Calculated properties

Task: estimate the PBEsol result for HfNiSi (F-43m) (-1.5% biaxial strain in the (001) plane).
Answer: average volume per atom 15.3 Å³ per atom

Q: What does r2SCAN give for AlCuSSe (Cc)?
A: The hole effective mass mh* harmonically averaged over directions is 0.598 m₀.

Task: estimate the PBE result for Cr2PAs (Pmn21) (+2% uniaxial strain along [010]) (remark: doubtful).
Answer: DOS near EF (about ±0.2 eV) 0.927 states/eV per atom and strain energy Es 2.320 meV atom⁻¹

Task: estimate the PBEsol result for LaSb5O12 (R-3m) ((0001) in-plane biaxial strain of -2.4%).
Answer: average volume per atom 13.7 Å³ per atom
As measured, unstrained LaSb5O12 (R-3m) has a volume of 13.96 Å³/atom (293 K, diffraction).

Task: estimate the PBE result for Sr2TiRuO6 (P4/mmm).
Answer: DOS near EF (about ±0.2 eV) 0.389 states/eV per atom

Q: What does LDA give for MoW2NbS8 (P3m1) ((0001) in-plane biaxial strain of -3%)?
A: The DOS near EF (about ±0.4 eV) is 0.198 states/eV per atom.

Task: estimate the HSE06@PBE result for K2AgSbBr6 (Fm-3m).
Answer: calculated energy band gap 1.54 eV

Task: estimate the HSE06@PBE result for scheelite-type hafnium germanate (+2.25% uniaxial deformation along [110], cell otherwise fixed).
Answer: calculated min. direct gap 5.668 eV

Q: What does LDA give for WZrS4 (P2/m) (remark: doubtful: it includes the strain energy of another functional's geometry)?
A: The formation energy is -1.09 eV atom⁻¹.

Task: estimate the PBE result for Al2Sc5N7 (R-3m) ((0001) in-plane biaxial strain of +1.5%).
Answer: average volume per atom 10.9 Å³ per atom

Q: What does r2SCAN give for Sb6Al2N7P (Cm) (remark: doubtful: it includes the strain energy of another functional's geometry)?
A: The formation energy is 0.16 eV atom⁻¹.

Q: What does MACE-MPA-0+D3(BJ) (machine-learned potential) give for Hf3ZrS6Se2 (Cm)?
A: The lowest zone-centre optic mode frequency (negative when imaginary) is 23.34 cm-1.

Q: What does SevenNet-0 (machine-learned potential) give for copper(II) oxide (Fm-3m)?
A: The average volume per atom is 9.5 Å³ per atom.
Experimentally, CuO (C2/c) has a volume of 9.85 Å³/atom (diffraction).

Q: What does PBEsol give for CdMgHF3 (Cmcm)?
A: The calculated min. direct gap is 4.513 eV.

Q: What does HSE06 give for Nb2LaKO6 (P4/mmm)?
A: The calculated energy band gap is 0.00 eV.

Q: What does PET-OMat-S (machine-learned potential) give for LaSb2FeO6 (R3) (remark: doubtful: it relaxed to a cell whose proportions differ from the given one's by over 8%)?
A: The G_VRH is 18.52 GPa, the VRH Young's modulus is 50.47 GPa, the elastic constant C11 is 115.5 GPa, the elastic constant C12 is 70.71 GPa, the elastic constant C13 is 38.12 GPa and the elastic constant C33 is 66.93 GPa.

Q: What does PBE+D3(BJ) give for Mo2WTaSe8 (Cm) (+2.25% [001] uniaxial strain)?
A: The strain energy Es is 5.164 meV atom⁻¹ and the σ_uniaxial (tensile > 0) is 3.672 GPa.

Task: estimate the PBEsol result for GePbCSn (P3m1) ((0001) in-plane biaxial strain of +3%).
Answer: average volume per atom 24.2 Å³ per atom

Task: estimate the LDA result for TaBiCa2O6 (I4/m) (at 4 GPa).
Answer: hole effective mass mh* harmonically averaged over directions 0.459 m₀

Task: estimate the PBE+D3(BJ) result for SnPtS4 (P-3m1).
Answer: hole effective mass mh* harmonically averaged over directions 1.411 m₀, G_VRH 29.17 GPa, VRH Young's modulus 72.14 GPa, elastic constant C11 165.8 GPa and elastic constant C12 47.81 GPa

Task: estimate the r2SCAN result for Cu2AuAl (Fm-3m) (at 5 GPa).
Answer: DOS near EF (about ±0.2 eV) 0.242 states/eV per atom and mean carrier speed at the Fermi energy 13.17 10⁵ m/s

Q: What does GW (G₀W₀@PBE) give for alpha-quartz SiO2 (P3221) (+1.5% biaxial strain in the (11-20) plane)?
A: The calculated energy band gap is 8.82 eV.
Experimentally, unstrained SiO2 (quartz, P3121) has a band gap of 9.0 eV (approximate).

Task: estimate the LDA result for In4NAs3 (Cmmm).
Answer: average volume per atom 19.7 Å³ per atom

Q: What does AM05 give for lithium monosilicide (Immm)?
A: The DOS near EF (about ±0.2 eV) is 0.188 states/eV per atom and the mean carrier speed at the Fermi energy is 6.532 10⁵ m/s.

Q: What does revPBE give for alpha-sodium cobalt oxide (at 15 GPa)?
A: The average volume per atom is 9.1 Å³ per atom.

Task: estimate the PBEsol result for NiPtCoFe (Pmmm) ((001) biaxial strain, ε∥ = +2%, ε⊥ = 0).
Answer: net spin moment 1.44 μ_B/atom
As measured, unstrained Fe0.25Co0.25Ni0.25Pt0.25 (alloy, Fm-3m) has a saturation moment per atom of 1.456 μB (50 K, isothermal magnetization curve).

Q: What does PBE give for SnHfMg2O6 (I4/m)?
A: The CBM effective mass is 0.30 m₀.

Task: estimate the PBE+D3(BJ) result for SnGeSb4Te8 (Cm) (-0.5% biaxial strain in the (100) plane).
Answer: length of lattice vector a 27.56 Å, length of lattice vector b 4.263 Å, c-axis lattice parameter 7.390 Å, density ρ 6.527 g/cm^3, average nearest-neighbor distance ⟨dNN⟩ 2.978 Å and minimum first-shell distance around Sn 2.972 Å

Task: estimate the SevenNet-0 (machine-learned potential) result for Ge2HfZrO6 (R3m) (remark: without LO-TO splitting).
Answer: top zone-centre optical mode 739 cm-1

Q: What does PBEsol give for HfGe4SiN8 (C2/m) (-2.25% uniaxial deformation along [001], cell otherwise fixed)?
A: The average nearest-neighbor distance ⟨dNN⟩ is 1.915 Å, the minimum first-shell distance around N is 1.846 Å and the d_max from N to its first coordination shell is 2.102 Å.

Task: estimate the LDA result for FeBiSc2O6 (Cm).
Answer: CBM effective mass 4.73 m₀

Q: What does HSE06 give for GeC3O8 (C2)?
A: The calculated min. direct gap is 6.314 eV.